Crystal	Space group	observed	Method	Volume per atom [Å³ per atom]
KBaB$_{5}$O$_{9}$	#14	volume = 12.29 Å³/atom (296 K, diffraction)	rev-vdW-DF2	12.4
KIn(TeO$_{3}$)$_{2}$	#62	volume = 16.01 Å³/atom (298 K, diffraction)	r2SCAN0	16.0